Simulation summary

formula & symmetry & system & theory & calculated smallest direct gap [eV] & measured \\
\hline
cubic BP & - & -1% uniaxial strain along [110] & GW (G0W0 from PBE) & 4.164 & BP (F-43m): smallest direct gap 4.25 eV (film, photo- and electroreflectance) \\
rutile MgF$_{2}$ & - & - & PBE+D3(BJ) & 7.029 & band gap 12.4 eV (reflectance) \\
CdS & P6$_{3}$mc & - & HSE06 & 2.241 & CdS (sphalerite, F-43m): band gap 2.42 eV (298 K) \\
GeSi$_{3}$ & P3m1 & +0.8% biaxial strain in the (0001) plane & GW (G0W0 from PBE) & 1.141 & - \\
CaTiO$_{3}$ & R$\bar{3}$ & - & mBJ & 4.687 & CaTiO3 (orthorhombic perovskite, Pnma): smallest direct gap 3.5 eV (Gamma-Gamma, approximate) \\
rock-salt NaBr & Fm-3m & +1% biaxial strain in the (111) plane & GW (G0W0 from LDA) & 6.523 & unstrained NaBr (NaCl structure, Fm-3m): band gap 7.5 eV \\
rock-salt CaSe & - & - & GGA-PBEsol & 2.841 & smallest direct gap 4.9 eV (NaCl structure, 2 K, at X) \\
rock-salt SrS & Fm$\bar{3}$m & +2.4% uniaxial strain along [111], other dimensions held & GW (G0W0 from PBE) & 4.423 & unstrained SrS (NaCl type, Fm-3m): smallest direct gap 4.83 eV (single crystal, 2 K, direct gap at X point) \\
rhombohedral Al$_{4}$C$_{3}$ & R$\bar{3}$m & - & r²SCAN & 2.379 & - \\
CuAu-type InGaP$_{2}$ & - & +2% biaxial strain in the (001) plane & AM05 & 0.879 & unstrained Ga0.5In0.5P (alloy, F-43m): band gap 1.9 eV (298 K, direct, random alloy (disordered Ga/In)) \\
SnSi$_{7}$ & I$\bar{4}$2m & - & GLLB-SC & 0.998 & - \\
B$_{3}$N$_{2}$P & I$\bar{4}$m2 & +1% biaxial strain in the (100) plane & GLLB-SC & 2.240 & - \\
chalcopyrite CuGaSe$_{2}$ & I$\bar{4}$2d & - & r2SCAN+rVV10 & 0.553 & band gap 1.66 eV (chalcopyrite) \\
GaAlN$_{2}$ & P$\bar{4}$m2 & - & HSE06@PBE & 4.082 & - \\
Li$_{2}$O & Fm$\bar{3}$m & +1.2% biaxial strain in the (111) plane & r²SCAN & 6.215 & - \\
tetragonal BaO$_{2}$ & I4/mmm & +2.4% biaxial strain in the (001) plane, other dimensions held & GGA-PBE & 2.260 & - \\